DFT results

## zinc-blende silver bromide
HSE06 results
volume: 31.2 Å³/atom
experiment: AgBr (Fm-3m): volume = 24.04 Å³/atom (diffraction)

## monoclinic CoRh3As4 in Pm
PBEsol results
longitudinal speed of sound in a polycrystal: 5.414 km/s
transverse speed of sound in a polycrystal: 2.757 km/s
elastic Debye temperature: 375.4 K

## trigonal ScGaAlN3 in P-3m1
PBEsol results
elastic constant C13: 89.37 GPa
elastic constant C33: 523.6 GPa
elastic constant C44: 145.5 GPa
Poisson's ratio (Hill average): 0.217
longitudinal speed of sound in a polycrystal: 9.185 km/s
transverse speed of sound in a polycrystal: 5.522 km/s

## D022 titanium trialuminide in I4/mmm
PBEsol results
density of states within about 0.2 eV of the Fermi level: 0.434 states/eV per atom
mean Fermi velocity: 4.646 10⁵ m/s
Drude plasma energy (mean over directions): 4.245 eV
Drude plasma energy (in the basal plane): 4.372 eV
Drude plasma energy (along c): 3.980 eV
resistivity times mean free path, ρλ (mean over directions): 14.43 10⁻¹⁶ Ω m²

## orthorhombic MgNb2O5 in Cmcm
TM results
calculated band gap: 0.00 eV

## tetragonal TaCo2Ga in I4/mmm
PBEsol results
volume: 12.7 Å³/atom
experiment: TaCo2Ga (Fm-3m): volume = 12.99 Å³/atom (diffraction)

## orthorhombic Sc3NiCu2 in Cmmm
AM05 results
remark: doubtful: it includes the strain energy of another functional's geometry
energy of formation: -0.31 eV/atom

## tetragonal LuZr3 in P4/mmm
r2SCAN-L results
density of states within about 0.2 eV of the Fermi level: 1.452 states/eV per atom
mean Fermi velocity: 2.530 10⁵ m/s

## tetragonal InGaAl2Sb4 in P-4m2
PET-OMAD-S (machine-learned potential) results
energy of formation: -0.10 eV/atom

## rhombohedral GaAlN2 in R3m, ε_biax = +3.6% in the (0001) plane
CHGNet 0.3.0 (machine-learned potential) results
energy relative to the unstrained cell: 27.93 meV/atom
mean in-plane stress, positive in tension: 10.98 GPa

## SrMgCu2Zn2 in P-3m1, on the lattice of SrMgAu2Zn2
PBEsol results
lowest optical phonon at the zone centre (negative if imaginary): 68.06 cm⁻¹

## monoclinic Cs2K3LiF6 in C2
PBEsol results
energy of formation: -2.66 eV/atom

## cubic nickel monoaluminide in P213
EAM (force field) results
lowest optical phonon at the zone centre (negative if imaginary): 64.15 cm⁻¹

## La3CoAl3Si2 in P-62m
PET-OMat-S (machine-learned potential) results
remark: without LO-TO splitting
top optical phonon: 294 cm-1

## rhombohedral GaAlNSb in R3m
HSE06 results
calculated band gap: 0.00 eV

## tetragonal MoIr2Ga in P4/mmm
BEEF-vdW results
density of states within about 0.2 eV of the Fermi level: 0.452 states/eV per atom
mean Fermi velocity: 5.531 10⁵ m/s

## Cu3Ge in P63/mmc
r2SCAN results
resistivity from phonons at 300 K (in the basal plane): 8.086 μΩ cm
resistivity from phonons at 300 K (along c): 6.796 μΩ cm
electron-phonon coupling constant λ: 0.303
electrons' mean free path at 300 K: 13.02 nm

## tetragonal AgZn2AlTe4 in I-42m
HISS results
lowest optical phonon at the zone centre (negative if imaginary): 47.85 cm⁻¹

## tetragonal Cs2KOI in P4/mmm
PBEsol results
elastic Debye temperature: 159.8 K

## MgTaN2 in I41/amd
r2SCAN results
volume: 10.2 Å³/atom

## monoclinic BaLaH5 in C2/c
GW (G0W0 from HSE06) results
calculated band gap: 3.44 eV

## monoclinic calcium peroxide in C2/c, under uniaxial strain of +1% in the [010] direction
PET-MAD-S 1.6 (machine-learned potential) results
volume: 12.4 Å³/atom

## trigonal Ga2AlAsSb2 in P3m1
r2SCAN results
lattice constant a: 4.244 Å
lattice constant c: 10.41 Å
density: 4.961 g/cm³
mean distance to the nearest neighbour: 2.558 Å
shortest distance from Ga to its first shell of neighbours: 2.455 Å
longest distance from Ga to its first shell of neighbours: 2.659 Å

## rhombohedral BaMgTl2Cl6 in R-3
PBEsol results
bulk modulus: 22 GPa